First-principles data

In4AlP5 (Imm2), at 2 GPa by PBE → longest distance from P to its first shell of neighbours 2.559 Å, change in volume -2.854 %
Al2NP (R3m, No. 160), +1.2% biaxial strain in the (0001) plane by LDA → volume 14.9 Å³ per atom
alpha-disodium disulfide by PET-MAD-S 1.6 (machine-learned potential) → energy of formation -1.03 eV per atom [measured: formation enthalpy = -94.9 kcal/mol for Na2S2 (298 K)]
antifluorite Na2Se (Fm-3m) by LDA (remark: doubtful) → hole mass (harmonic mean over directions) 0.662 m_e
bct Sn (I4/mmm) by PBE → density of states within about 0.2 eV of the Fermi level 0.550 states/eV per atom, mean Fermi velocity 14.82 10⁵ m/s, shear modulus (Hill average) 7.92 GPa, Young's modulus (Hill average) 22.48 GPa, elastic constant C11 54.14 GPa, elastic constant C12 48.88 GPa [measured: Sn (I41/amd): shear modulus = 18 GPa, Young's modulus = 55 GPa (polycrystal, rolled)]
TiSiC2 (P-4m2) by MACE-MPA-0 (machine-learned potential) → volume 11.6 Å³ per atom
NbNi3 (Pmmn), +0.75% biaxial strain in the (001) plane by PET-MAD-S 1.6 (machine-learned potential) → energy relative to the unstrained cell 1.444 meV/atom, mean in-plane stress, positive in tension 2.564 GPa
ordered W0.5Mo0.5 (Cmmm, No. 65) by PBE → volume 16.0 Å³ per atom
Mg3S2Se (Cm) by r2SCAN → mean electron mass 0.26 electron masses
SnPb3SSe2Te (Pmm2) by PBEsol → lattice constant a 4.296 Å, lattice constant b 6.146 Å, lattice constant c 8.600 Å, density 7.737 g/cm³, mean distance to the nearest neighbour 2.988 Å
ZrCu2P2 (P-3m1, No. 164), -1.2% uniaxial strain along [0001] by LDA → volume 14.6 Å³ per atom
SnTiGe2O8 (Cmmm, No. 65), on the lattice of HfSnGe2O8 by PBEsol → static permittivity 31.5
Cu3Sr2O5 (Immm, No. 71), -3% biaxial strain in the (100) plane, other dimensions held by PBEsol → density of states within about 0.2 eV of the Fermi level 0.396 states/eV per atom, energy relative to the unstrained cell 29.17 meV/atom, mean in-plane stress, positive in tension -13.43 GPa
Ba2ZrTiO6 (Fm-3m), +2% biaxial strain in the (001) plane by HSE03 → theoretical smallest direct gap 3.511 eV
FeCu3Si4 (R3, No. 146) by PET-MAD-S 1.6 (machine-learned potential) → volume 12.0 Å³ per atom
ScMgKN2 (P-4m2, No. 115), +0.8% uniaxial strain along [001] by PBEsol → lattice constant a 3.896 Å, lattice constant c 6.254 Å, density 2.385 g/cm³, mean distance to the nearest neighbour 2.297 Å, shortest distance from Mg to its first shell of neighbours 2.119 Å, longest distance from Mg to its first shell of neighbours 2.119 Å
CuCo2Ti (P3m1, No. 156) by EAM (force field) → bulk modulus 119 GPa
soda niter (NaNO3), -0.75% biaxial strain in the (0001) plane by PBEsol → lattice constant a 5.075 Å, lattice constant c 16.59 Å, density 2.289 g/cm³, mean distance to the nearest neighbour 1.486 Å, shortest distance from O to its first shell of neighbours 1.261 Å, longest distance from O to its first shell of neighbours 1.261 Å [measured: unstrained NaNO3 (soda niter (calcite type), R-3c): a = 5.07, c = 16.829 Å (298 K, X-ray diffraction); unstrained NaNO3 (soda niter, R-3c): density = 2.261 g/cm³ (from X-ray cell)]
Co4EuC (P6/mmm, No. 191) by PBE+U → volume 12.6 Å³ per atom
ordered KTa0.5Nb0.5O3 (R3m, No. 160) by rev-vdW-DF2 → volume 13.1 Å³ per atom
Sc2SeTe2, two-dimensional structure, +2.4% uniaxial strain in its plane, at right angles to a shortest lattice vector, other dimensions held by PBE (remark: doubtful) → mean electron mass 0.58 electron masses
TaWSi4 (Pmma, No. 51) by LDA → density of states within about 0.4 eV of the Fermi level 0.506 states/eV per atom
ordered In0.75Ga0.25As0.5Sb0.5 (R3m, No. 160), -0.5% uniaxial strain along [11-20] by PET-OMat-S (machine-learned potential) → energy relative to the unstrained cell 0.165 meV/atom, uniaxial stress, positive in tension -0.315 GPa
MoTaTi2Si4 (Pmm2, No. 25), +1.5% biaxial strain in the (001) plane, other dimensions held by LDA → theoretical band gap 0.00 eV
potassium acid fluoride (KHF2) (I4/mcm, No. 140), +2.4% biaxial strain in the (110) plane by SCAN → theoretical smallest direct gap 8.063 eV
TiCo6Ge3Si3 (P3m1), -3% biaxial strain in the (0001) plane by PBE → lattice constant a 4.803 Å, lattice constant c 7.700 Å, density 7.593 g/cm³, mean distance to the nearest neighbour 2.397 Å, shortest distance from Si to its first shell of neighbours 2.354 Å, longest distance from Si to its first shell of neighbours 2.556 Å
ordered In0.75Al0.25N (Pm, No. 6), -1.5% biaxial strain in the (100) plane by r2SCAN → volume 13.9 Å³ per atom
ordered TaSi1.5Ge0.5 (Amm2, No. 38) by PBEsol → theoretical band gap 0.00 eV [measured: TaSi1.5Ge0.5 (alloy): band gap = 0 eV (metallic, no gap)]
RuTiSr2S6 (I4/m, No. 87) by MACE-MPA-0 (machine-learned potential) → elastic constant C44 24.64 GPa, Poisson's ratio (Hill average) 0.338, longitudinal speed of sound in a polycrystal 5.472 km/s, transverse speed of sound in a polycrystal 2.704 km/s, elastic Debye temperature 328.7 K
Heusler LiAg2Sn (Fm-3m) by PET-MAD-S 1.6 (machine-learned potential) → volume 18.1 Å³ per atom [measured: volume = 17.90 Å³/atom (293 K, diffraction)]
AlCr2As (P21, No. 4), -1.5% biaxial strain in the (100) plane by PBEsol → volume 12.8 Å³ per atom
zinc-blende SiGe (F-43m) by SevenNet-l3i5 (machine-learned potential) → Vickers hardness (empirical estimate) 6.019 GPa, longitudinal speed of sound in a polycrystal 5.881 km/s, transverse speed of sound in a polycrystal 3.229 km/s, elastic Debye temperature 383.2 K